MoCo2Ge (Fm-3m) by DFT (PBE) => mean density of states in a window of roughly ±0.2 eV centred on EF 1.286 states/eV per atom, mean Fermi velocity ⟨vF⟩ 1.515 10⁵ m/s, spin polarization P close to the Fermi level -19.69 %, maximum local spin moment 1.137 μB
In2GaAlO4 (P-3m1) by MACE-MPA-0 (machine-learned potential) => C44 35.77 GPa
Na4MoWO8 (F-43m), uniaxial strain ∥ [110]: +2.4% by DFT (PBEsol) => volume 13.6 Å^3/atom
Sn3Se2Te (Immm), lattice fixed to that of Pb3Se2Te by DFT (PBEsol) => average nearest-neighbor distance 3.059 Å, mean bond length between the Sn site and its 6 nearest neighbours 3.111 Å
AgInGa2C2 (P-3m1), at 3 gigapascals by DFT (PBEsol) => length of lattice vector a 3.366 Å, c lattice constant 9.284 Å, ρ 7.037 g/cc, average nearest-neighbor distance 2.303 Å, mean bond length between the Ga site and its 3 nearest neighbours 1.944 Å
NaTaO3 (R-3) by DFT (PBEsol) => calculated energy band gap 4.64 eV [lab value: NaTaO3 (perovskite): band gap 4.0 eV (approximate value)]
InP, biaxially strained by +2% in the (001) plane, cell otherwise fixed by DFT-LDA (remark: without LO-TO splitting) => highest optical phonon frequency at Γ 293 cm-1 [lab value: InP (F-43m): highest zone-centre phonon 304 cm⁻¹ (at room temperature, by Raman scattering, on a single crystal)]
Ge2As2STe4 (R3m) by rev-vdW-DF2 => volume 26.7 Å^3/atom
Hf4BNS2 (P-3m1), lattice fixed to that of Ti4BNS2 by DFT (PBEsol) (remark: doubtful: the result may have an error that comes from the set-up or the analysis) => first-shell ⟨d⟩ at the Hf site 2.270 Å
Hf3SiO8 (Immm), -0.75% biaxial strain in the (100) plane by HSE06@PBE => calculated minimum direct band gap 4.620 eV
NbBi (I4_1md), biaxially strained by -1.6% in the (001) plane by PW91 => calculated energy band gap 0.00 eV
Hg2STe (R3m) by TPSS => mean density of states in a window of roughly ±0.2 eV centred on EF 0.057 states/eV per atom
InGaAlAs3 (P3m1) by GFN1-xTB (tight binding) => C44 12.63 GPa, Poisson's ratio from the Hill-averaged bulk and shear moduli 0.367, empirically estimated Vickers hardness 2.659 GPa, longitudinal wave speed cL in a polycrystal 4.071 km/s, transverse wave speed cT in a polycrystalline solid 1.865 km/s, ΘD (elastic) 217.4 K
CsBiSeTe (Pmm2) by PET-MAD-S 1.6 (machine-learned potential) => formation energy -0.60 eV per atom
WTaS2Te2 (Pm) by DFT-LDA => volume 21.8 Å^3/atom
B6N5P (P-6m2) by DFT-LDA => calculated minimum direct band gap 0.552 eV